CsCl-type CaTl in Pm-3m (+3.38% shear strain between [001] and [110]) was studied in PBE+D3(BJ), where its softest optical mode frequency at q = 0 (negative if unstable) equals 128.3 cm^-1. Pt2Si3 in P63/mmc, No. 194 (-2.25% biaxial strain in the (0001) plane) was studied in PBE, where its softest optical mode frequency at q = 0 (negative if unstable) equals -25.82 cm^-1. Within LDA, AlIn in P4/mmm (+4.5% uniaxial strain along [001]) is found to have a softest optical mode frequency at q = 0 (negative if unstable) of 84.96 cm^-1. Within PBE, MnGeO4 in Cmmm, No. 65 (remark: not the ground state) is found to have a softest optical mode frequency at q = 0 (negative if unstable) of 107.4 cm^-1. Measurements on Ge3N4 (Fd-3m) find a refractive index of 2.4 (Brillouin scattering combined with laser ultrasonics). beta-Ge3N4 in P63/m was studied in r2SCAN, where its softest optical mode frequency at q = 0 (negative if unstable) equals 112.6 cm^-1, its one-third of the trace of the high-frequency dielectric tensor equals 4.774, its polarization-averaged long-wavelength refractive index equals 2.185 and its n_e − n_o equals 0.032. Within PBE+D3(BJ), Al2SbBr in Cm, No. 8 is found to have a softest optical mode frequency at q = 0 (negative if unstable) of -73.25 cm^-1. Within rigid-ion Morse (force field), ordered Mg0.5Zn0.5O in Pmc21, No. 26 is found to have a softest optical mode frequency at q = 0 (negative if unstable) of 96.36 cm^-1. Within LDA, hexagonal molybdenum monophosphide (-2.25% biaxial strain in the (0001) plane) is found to have a softest optical mode frequency at q = 0 (negative if unstable) of 430.3 cm^-1. wurtzite CuCl in P63mc was studied in PBE, where its softest optical mode frequency at q = 0 (negative if unstable) equals 46.41 cm^-1. Cu3TeS3Cl in R3m, No. 160 (-0.8% biaxial strain in the (0001) plane) was studied in PBE, where its softest optical mode frequency at q = 0 (negative if unstable) equals 48.42 cm^-1. TiW in Cmmm, No. 65 (+1.6% biaxial strain in the (010) plane) was studied in MACE-MPA-0 (machine-learned potential), where its softest optical mode frequency at q = 0 (negative if unstable) equals 136.0 cm^-1. Within PET-MAD-S 1.6 (machine-learned potential), WN in P63mc (-3.6% biaxial strain in the (0001) plane) is found to have a softest optical mode frequency at q = 0 (negative if unstable) of 84.62 cm^-1. Cu2NiBi in Fm-3m, No. 225 was studied in r²SCAN+rVV10, where its softest optical mode frequency at q = 0 (negative if unstable) equals 80.09 cm^-1. ordered HgS0.25Se0.75 in Cm, No. 8 was studied in MACE-MPA-0 (machine-learned potential), where its softest optical mode frequency at q = 0 (negative if unstable) equals 19.26 cm^-1. CaOsO3 in I4/mcm, No. 140 was studied in SevenNet-l3i5 (machine-learned potential), where its softest optical mode frequency at q = 0 (negative if unstable) equals -139.6 cm^-1. B2NP in C2/m, No. 12 was studied in PBE+D3(BJ), where its softest optical mode frequency at q = 0 (negative if unstable) equals 46.91 cm^-1. Within rev-vdW-DF2, h-boron nitride (-2.4% uniaxial strain along [0001], other dimensions held) is found to have a softest optical mode frequency at q = 0 (negative if unstable) of 41.27 cm^-1. TiRu in P4/nmm was studied in PET-OMat-S (machine-learned potential), where its softest optical mode frequency at q = 0 (negative if unstable) equals 74.87 cm^-1. Within PBE, a sheet of GeSe (-3% biaxial strain in its plane) is found to have a softest optical mode frequency at q = 0 (negative if unstable) of 74.22 cm^-1. Mn6CuAlC2 in P4/mmm, No. 123 was studied in PET-OMat-S (machine-learned potential), where its softest optical mode frequency at q = 0 (negative if unstable) equals 121.8 cm^-1. SnSi4C5 in I-4m2 was studied in PET-MAD-S 1.6 (machine-learned potential), where its softest optical mode frequency at q = 0 (negative if unstable) equals 141.4 cm^-1. gallium mononitride (GaN) in P-6m2, No. 187 was studied in rVV10 (remark: doubtful), where its softest optical mode frequency at q = 0 (negative if unstable) equals -53.42 cm^-1. Within PET-OMat-S (machine-learned potential), Y4Sc3GaN8 in P2/m, No. 10 is found to have a softest optical mode frequency at q = 0 (negative if unstable) of -72.06 cm^-1. Within revPBE+D3(BJ), CuAu-ordered Ga0.5Al0.5N (-3% uniaxial strain along [001]) is found to have a softest optical mode frequency at q = 0 (negative if unstable) of 203.7 cm^-1.